r²SCAN run on La₂CI (space group P6₃/mmc, #194) finished: volume = 27.3 Å³/atom
r²SCAN run on Sc₅Tl₃ (space group I4/mcm, #140) finished: mass per unit volume = 7.34 g/cm3, formation energy with respect to competing phases = 44 meV per atom, atomization energy per atom = 3.63 eV per atom, density of states at the Fermi level = 0.83 per eV per atom
r²SCAN run on KMgVO4 (space group Cmcm) finished: volume = 13.3 Å³/atom
r2SCAN's bands fitted to HSE06's (with spin-orbit coupling) run on BiAlBr6 (space group R3), temperature: 300, bands: hse06, carriers: holes, doping: 19 finished: band gap used in the calculation (HSE06 with spin-orbit coupling) = 2.98 eV
r²SCAN run on Pt2BeGa2Si (space group P-4m2) finished: mass per unit volume = 9.90 g/cm3, density of states at the Fermi level = 0.343 per eV per atom
r²SCAN run on LuAlF6 (space group P21/c) finished: calculated VBM–CBM gap = 7.62 eV
r2SCAN+U run on perovskite sodium manganese trifluoride finished: volume = 12.6 Å³/atom; vs observed: volume = 12.76 Å³/atom (diffraction)
r²SCAN run on RbHClF (space group Ima2) finished: d_h = 13.1 pC/N, minimum principal strain per unit electric field along the polar axis = -18.8 pC/N, largest shear component of the piezoelectric tensor d_ij = 38.2 pC/N, k²_max (thickness-shear mode) = 10.9 %
r2SCAN+rVV10 run on CsCdBi (space group P6₃/mmc, #194) finished: calculated VBM–CBM gap = 0.00 eV
r²SCAN run on Sr₂GaPb (space group Amm2, #38) finished: ΔE_f = -0.62 eV per atom
PBEsol, for the best-conducting or the mean polarisation run on LiIrSn₂ (space group Fm3̄m, #225), wavelength: 633, thickness: 10 finished: lowest plasmon energy ħω_p (highest-conductivity or averaged polarization) = 15.90 eV
r2SCAN+rVV10 run on Hg₃SnF₆ (space group C2/m, #12) finished: ΔE_f = -1.96 eV per atom
r²SCAN run on Li2MgGeS4 (space group Pmn21) finished: mass per unit volume = 2.39 g/cm3, formation energy with respect to competing phases = -2 meV per atom, atomization energy per atom = 3.77 eV per atom
GGA-PBEsol run on TiTaRu₂ (space group Fm3̄m, #225) finished: logarithmically averaged phonon energy ħω_log = 16.3 meV, clean-limit London penetration depth = 53 nm, intrinsic coherence length ξ_0 = 41 nm, superconducting gap variation over the Fermi surface = 56 %, twice the first moment of the Eliashberg function α²F(ω) = 270 meV²
r²SCAN run on BaNb₄O₅F (space group P4/mmm, #123) finished: logarithmic average phonon frequency ω_log in r2SCAN = 28.9 meV, electron–phonon coupling constant times mean square phonon energy in r2SCAN = 392 meV²
r²SCAN run on LiHg(BF₄)F₂ (space group P1, #1) finished: ΔE_f = -2.61 eV per atom
the RPA on formation and cohesion (on PBEsol's orbitals) run on MgCo₂B₂ (space group I4/mmm, #139) finished: E_coh (RPA) = 4.44 eV per atom
r²SCAN run on DyBi₂O₄Br (space group P4/mmm, #123) (remark: 4f moments left out) finished: magnetic moment per atom = 0.00 μB/atom
r2SCAN+rVV10 run on Li₂Mg₂PN (space group R3̄m, #166) finished: magnetic moment per atom = 0.00 μB/atom
r2SCAN+rVV10 with independent particles and HSE06's gap run on SnI₃Cl₃ (space group P1̄, #2) finished: independent-particle electronic dielectric constant = 4.87, spread in the absorption edge across light polarizations = 0.69 eV, theoretical maximum solar cell efficiency for a film 500 nm thick = 13.0 %, linear absorption coefficient at a wavelength of 589 nm = 0.00 per μm
r²SCAN run on Na₃LuF₆ (space group Pc, #7) finished: ΔE_f = -3.52 eV per atom
r2SCAN+rVV10, averaged at 300 K run on Cs2AgSbBr6 double perovskite (space group Fm-3m) finished: average hole effective mass = 0.36 m₀
r²SCAN run on CsB₆ (space group Pm3̄m, #221) finished: ΔE_f = 0.13 eV per atom
r2SCAN+rVV10 run on Cs₂HgPdCl₆ (space group I4/mmm, #139) finished: mass per unit volume = 4.52 g/cm3, formation energy with respect to competing phases = -12 meV per atom, atomization energy per atom = 2.94 eV per atom